Calculated properties

* Mg5Pt10Si16 [F-43m]: r2SCAN meta-GGA volume 16.2 Å3/atom; vs observed: volume 16.01 Å³/atom (diffraction)
* Mg₃Ag₂Al₄ [C2/m]: r2SCAN meta-GGA volume 18.9 Å3/atom